Computed values

Au [Fm-3m] / PBEsol (remark: doubtful) / elastic stiffness coefficient c11 196.1 GPa / elastic stiffness coefficient c12 168.6 GPa / Hill-averaged Poisson ratio 0.433 / longitudinal wave speed cL in a polycrystal 3.306 km s⁻¹; vs experiment: C11 190 GPa, C12 164.5 GPa (single crystal), Poisson's ratio 0.42, longitudinal speed of sound 3240 m/s, or 3.24 km/s (293 K, hard-drawn)
Nb2VRu3Si3 [Amm2] / optB88-vdW (remark: doubtful: it includes the strain energy of another functional's geometry) / E_f -0.50 eV atom⁻¹
WSSe, sheet, both in-plane lattice constants changed by +2% / GFN1-xTB (tight binding) / conduction-band effective mass 0.40 m_e
LaFeO3 [Pm-3m] / PBEsol / density 7.236 g/cm³ / mean nearest-neighbour distance 2.068 angstrom / a 3.819 angstrom / mean bond length between the Fe site and its 6 nearest neighbours 1.910 angstrom; vs experiment: LaFeO3 (orthorhombic perovskite, Pbnm, Pnma): density 6.705 g/cm³ (powder, XRD Rietveld refinement)
ZrGe2N4 [R3m] / HSE06 / calculated bandgap energy 2.11 eV
Sc3AlN4 [Cmmm] / PBEsol / V/N 10.5 A^3/atom
Pt2Mo-type MoNi2, (001)-plane biaxial strain: +1% / PET-MAD-S 1.6 (machine-learned potential) / strain energy 3.145 meV atom⁻¹ / avg. in-plane stress (+ = tension) 4.171 GPa
MnCoNi6 [P4/mmm], +4.5% biaxial strain in the (001) plane, other dimensions held / PBE / mean nearest-neighbour distance 2.550 angstrom / distance from nickel to the closest atom in its first coordination shell 2.530 angstrom / distance from Ni to its farthest first-shell neighbor 2.619 angstrom
MnAuZn2 [P4/mmm] / PBEsol / DOS near EF (about ±0.2 eV) 0.452 states/eV per atom / Fermi velocity averaged over the Fermi surface 5.432 10⁵ m/s / spin polarisation in the vicinity of the Fermi level -36.95 % / largest on-site spin moment 2.723 μB
Al2PAs [R3m], -3.6% (11-20) biaxial strain, out-of-plane dimension fixed / GW (G0W0@PBE) / calculated direct band gap 2.725 eV
LiInBr4 [Cmmm] / PBE+D3(BJ) / density 4.452 g/cm³ / mean nearest-neighbour distance 2.665 angstrom / a 8.661 angstrom / b 9.470 angstrom / cell parameter along the c axis 4.015 angstrom / mean bond length between the In site and its 6 nearest neighbours 2.711 angstrom
MgGeF4 [Pmn21] / rev-vdW-DF2 / V/N 11.9 A^3/atom